Simulation summary

compound, symmetry, case, expt., method, remark, computed energy gap [eV]
InAlB2N4, Pm, "+3% biaxial strain in the (010) plane, other dimensions held", -, HSE06@PBE, -, 1.50
RbLiS₂, "P3m1, No. 156", -, -, LDA, -, 0.93
Ga₃AlSb₄, "P3m1, No. 156", +0.75% shear deformation between [1-100] and [11-20], -, revPBE, doubtful: the gap is so narrow that the bands may be crossed or inverted, 0.14
HfNbN₂, "C2/m, No. 12", "+2.4% strain along [100], no Poisson relaxation", -, r2SCAN, -, 0.00
In₃GaP₄, "Amm2, No. 38", -, "In0.75Ga0.25P (P63mc): band gap 1.6 eV (nanostructure, 10 K, photoluminescence assigned to band-to-band emission)", PBEsol, -, 0.54
Hf₃Ti₂CN₄, "R3m, No. 160", -, -, WC, -, 0.00
ZrSiC₂, "R3m, No. 160", (0001) plane strained biaxially by +3%, -, PBE, -, 1.17
tetragonal lead titanate, -, -, -, revPBE, -, 2.00
cotunnite-type barium fluoride, -, -, "BaF2 (cubic fluorite, Fm-3m): band gap 11.0 eV", PBEsol, -, 7.06
Cd₂Mg₂S₃Te, "Pmmm, No. 47", at 4 GPa, -, r²SCAN+D4, -, 0.00
PbGeCS, "P3m1, No. 156", "-1.5% biaxial strain parallel to (0001), zero out-of-plane strain", -, r²SCAN+D3(BJ), -, 0.00
Tl₃As₅O₉, "P31m, No. 157", -, -, PBE, -, 3.02